HSE06 hybrid DFT predicts that a gallium atom occupying an aluminum lattice site (site 2 of 7) in InAl₇As₈ [R3m] (1 in 21) has a calculated widest gap near the Fermi level of 1.588 eV and a calculated gap between filled and empty levels of 1.588 eV.
DD-PBE0 gives a neutral sulfur self-interstitial in RbFeS₂O₈ [P3̄] (36-atom cell) (remark: not the ground state) a calculated widest gap near the Fermi level of 3.153 eV, a calculated gap between filled and empty levels of 3.153 eV, a net spin moment of the cell of 15 μB and a largest spin moment on one atom of 4.255 μB.
r2SCAN meta-GGA gives F substituting for O (next to 3 Cr and 2 Mg) in MgCr2O4 [Cmcm] (1 in 24) (remark: not the ground state; doubtful: the moment doesn't fit the electron count, so bands are partly filled on this k-mesh) a calculated widest gap near the Fermi level of 1.253 eV and a calculated gap between filled and empty levels of 0.000 eV. As measured, MgCr2O4 (Fd-3m) has an optical gap of 1.95 eV (nanostructure, diffuse reflectance).
HSE06 hybrid DFT predicts that a neutral oxygen vacancy (site 2 of 4) in Ba₂SrTi₃O₉ [Cmm2] (30-atom cell) (remark: doubtful: the moment doesn't fit the electron count, so bands are partly filled on this k-mesh) has a calculated widest gap near the Fermi level of 2.635 eV, a calculated gap between filled and empty levels of 0.000 eV, a net spin moment of the cell of 1.25 μB and a largest spin moment on one atom of 0.159 μB.
DFT-LDA gives Si₃CGe₂ [C222₁] a calculated widest gap near the Fermi level of 0.252 eV and a calculated gap between filled and empty levels of 0.252 eV.
HSE06 hybrid DFT gives a chlorine atom occupying a selenium lattice site (site 2 of 3) in La₃MnGaSe₇ [P6₃] (1 in 28) (remark: not the ground state) a calculated widest gap near the Fermi level of 1.706 eV, a calculated gap between filled and empty levels of 0.481 eV, a net spin moment of the cell of 19 μB and a largest spin moment on one atom of 4.532 μB.
HSE06 hybrid DFT gives NaAgO [Cmme] a calculated widest gap near the Fermi level of 2.053 eV and a calculated gap between filled and empty levels of 2.053 eV.
HSE06 hybrid DFT predicts that a neutral oxygen self-interstitial in α-cristobalite GeO₂ (24-atom cell) has a calculated widest gap near the Fermi level of 4.469 eV and a calculated gap between filled and empty levels of 4.469 eV. In the lab, undoped GeO2 (rutile, P42/mnm) shows an optical gap of 5.35 eV (direct-allowed transition).
mBEEF gives a silver atom occupying a tungsten lattice site in tetragonal BaWO₄ (1 in 4) a calculated widest gap near the Fermi level of 1.870 eV and a calculated gap between filled and empty levels of 0.561 eV.
HSE06+D3(BJ) gives a vanadium atom occupying a platinum lattice site in 1T-PtS₂ (16.7% V) (remark: doubtful: the moment doesn't fit the electron count, so bands are partly filled on this k-mesh) a calculated widest gap near the Fermi level of 0.707 eV, a calculated gap between filled and empty levels of 0.000 eV, a net spin moment of the cell of 1.444 μB and a largest spin moment on one atom of 1.823 μB. As measured, undoped PtS2 (P-3m1) has a band gap of 0.7 eV (powder, quoted from Hulliger).
HSE06+D3(BJ) predicts that HfSnS₄ [P3m1] has a calculated widest gap near the Fermi level of 1.972 eV and a calculated gap between filled and empty levels of 1.972 eV.
DD-RSH-CAM predicts that a rhenium atom occupying a niobium lattice site in fergusonite GdNbO₄ (25% Re) (remark: doubtful) has a calculated widest gap near the Fermi level of 3.430 eV. Experimentally, undoped GdNbO4 (monoclinic fergusonite, C2/c) has a band gap of 4.93 eV (powder, UV-vis diffuse reflectance).
r2SCAN meta-GGA predicts that a neutral F interstitial in LuF3 [Pm-3m] (32-atom cell) has a calculated widest gap near the Fermi level of 6.037 eV and a calculated gap between filled and empty levels of 0.636 eV.
HSE06 hybrid DFT gives a beryllium atom occupying a boron lattice site in Li₂AlBS₄ [I4̄] (1 in 8) (remark: doubtful: the moment doesn't fit the electron count, so bands are partly filled on this k-mesh) a calculated widest gap near the Fermi level of 3.850 eV, a calculated gap between filled and empty levels of 0.000 eV, a net spin moment of the cell of 0.750 μB and a largest spin moment on one atom of 0.071 μB.
DD-RSH-CAM gives In₅Ga₃N₈ [Pm] a calculated widest gap near the Fermi level of 1.379 eV and a calculated gap between filled and empty levels of 1.379 eV.
B1WC gives Ga5PAs3Sb [R3m] a calculated widest gap near the Fermi level of 0.497 eV and a calculated gap between filled and empty levels of 0.497 eV.